Simulation summary

Nb4O5 [P42/nmc], bismuth substitutional on niobium (Bi_Nb), 1 out of 16; r²SCAN; lattice constant a: 6.712 angstrom; cell length c: 4.886 angstrom; average distance from the impurity site to the 5 nearest atoms: 2.388 angstrom; volume change per atom: 3.101 %
Ru6IrAg [P4/mmm], neutral Ru-on-Ag antisite, 32-atom cell; GGA-PBEsol; DOS within ~0.4 eV of EF: 1.106 states/eV per atom
MnCo2Ge [Fm-3m], Cu substituting for Co, 1 in 16; WC; DOS within ~0.4 eV of EF: 0.487 states/eV per atom; spin polarization near the Fermi level: 40.47 %; total spin magnetic moment of the cell: 38.91 μB; maximum local spin moment: 2.975 μB
IrAl3 [P63/mmc], (0001) face, 3.9 Å thin film; r²SCAN; surface energy per unit area: 1.78 J/m^2
palladium selenite (PdSeO3), neutral palladium vacancy (V_Pd) in a sheet, 40 atoms per supercell; r²SCAN+rVV10 (remark: doubtful); ionization energy: 5.81 eV
Cd2ZnSeTe2 [Cm], (010) face, 4.4 Å thin film; r²SCAN; ionization energy: 5.74 eV
PdNi [P3m1], (11-20) face, 7.9 Å thin film; WC; DOS within ~0.2 eV of EF: 1.633 states/eV per atom; spin polarization near the Fermi level: -70.30 %; maximum local spin moment: 0.890 μB
LaPdAgSn2 [P4/nmm]; r²SCAN; DOS within ~0.4 eV of EF: 0.401 states/eV per atom
Ni3Sn2Sb [Cmcm], (110) surface, 5.9 Å film; r²SCAN+rVV10; DOS within ~0.2 eV of EF: 0.600 states/eV per atom
La2GaAl2Ge [P-6m2], (11-20) face, 8.6 Å thin film; HSE; workfunction: 3.87 eV
Na3TlI4 [Cmmm]; HSE; calculated width of the largest electronic gap close to EF: 3.926 eV; calculated energy gap between occupied and unoccupied states: 3.926 eV
YTaN2 [P63/mmc], lutetium substitutional on yttrium (Lu_Y), 1 out of 8; GGA-PBEsol; DOS within ~0.4 eV of EF: 0.052 states/eV per atom
cesium iodate (CsIO3) [R3m], silicon substitutional on iodine (Si_I), doped with 25% silicon and biaxially strained by -1.6% in the (0001) plane; GGA-PBEsol; calculated width of the largest electronic gap close to EF: 3.321 eV; calculated energy gap between occupied and unoccupied states: 0.000 eV [measured: undoped CsIO3 (R3m): band gap = 4.2 eV (powder)]
Sc10In3Te3 [P-62m], neutral scandium vacancy (V_Sc) (next to 3 In, 10 Sc and 2 Te), vs. pure elements, 32 atoms/cell; HSE (remark: doubtful: it includes the strain energy of another functional's geometry); formation enthalpy: 2.50 eV
ordered CaSn0.5Ge0.5Se2 [P2/m], neutral tin vacancy (V_Sn), vs. pure elements, 32 atoms/cell; HSE (remark: doubtful: it includes the strain energy of another functional's geometry); formation enthalpy: 1.36 eV
ordered Cd0.8Zn0.2Se0.4Te0.6 [R3m], (11-20) face, 6.6 Å thin film; AM05 (remark: doubtful: it includes the strain energy of another functional's geometry); surface energy per unit area: 0.28 J/m^2
Sc2HfP2 [P4/mbm], (101) surface, 12.7 Å film; optB88-vdW; workfunction: 3.89 eV
MgNb2Ir3 [P4/mmm], (101) face, 11.3 Å thin film; mBEEF (remark: doubtful: it includes the strain energy of another functional's geometry); surface energy per unit area: 2.47 J/m^2
ordered PbS0.75Se0.25 [Fmm2], neutral sulfur on the lead site (S_Pb) (next to 5 S and 1 Se), 32 atoms per supercell; r²SCAN+rVV10 (remark: doubtful: the moment doesn't fit the electron count, so bands are partly filled on this k-mesh); total spin magnetic moment of the cell: 1.855 μB; maximum local spin moment: 0.543 μB
Ti3Nb2CN4 [I4mm], neutral titanium on the niobium site (Ti_Nb) (next to 1 C and 5 N), 50 atoms per supercell; SOGGA; DOS within ~0.4 eV of EF: 0.404 states/eV per atom
RbVBr3, (10-10)-oriented film, thickness ~13 Å, Na replacing the outermost Rb atoms; HSE; calculated VBM–CBM gap: 2.99 eV
MnAu6Cd2 [C2/m]; SOGGA (remark: not the ground state; doubtful: it includes the strain energy of another functional's geometry); formation enthalpy: -0.11 eV per atom
NbRuPt2 [P4/mmm]; GGA-PBEsol; bulk modulus B0: 295 GPa
Pb3Sn3SeTe5 [P2/m]; MACE-MPA-0 (machine-learned potential) (remark: without LO-TO splitting); highest Γ-point phonon frequency: 141 cm^-1
LaNiGeN [P4/nmm]; EV93; calculated VBM–CBM gap: 0.00 eV
Sc3Co2Zn3 [P-62m], neutral zinc vacancy (V_Zn), 24 atoms per supercell; r²SCAN; mean outward relaxation of the nearest neighbours around the defect: 0.022 angstrom; maximum displacement of a host atom from its unrelaxed position: 0.292 angstrom
InGa2Sn [P4/nmm], (101) face, 4.1 Å thin film; GGA-PBEsol (remark: doubtful); DOS within ~0.2 eV of EF: 0.528 states/eV per atom
Nb2AlC MAX phase [P63/mmc], germanium substitutional on niobium (Ge_Nb), 1 out of 16; HSE; DOS within ~0.4 eV of EF: 0.308 states/eV per atom
Zr5C3N2 [C2/m], molybdenum substitutional on zirconium (Mo_Zr) (site 3 of 3), 1 out of 15; mBEEF (remark: doubtful: it includes the strain energy of another functional's geometry); substitutional energy: 3.11 eV
Hf2Ta3Nb2C7 [I4mm], B substituting for C (site 6 of 7), 7.14% B; r²SCAN; DOS within ~0.4 eV of EF: 0.281 states/eV per atom
L10 CoPt, gold substitutional on cobalt (Au_Co), 1 out of 16; r²SCAN; lattice constant a: 2.704 angstrom; cell length c: 3.724 angstrom; average distance from the impurity site to the 12 nearest atoms: 2.741 angstrom; volume change per atom: 1.988 %
beta-Ti3Au [Pm-3n], molybdenum substitutional on gold (Mo_Au), 25% Mo substitution; GGA-PBEsol; DOS within ~0.4 eV of EF: 1.253 states/eV per atom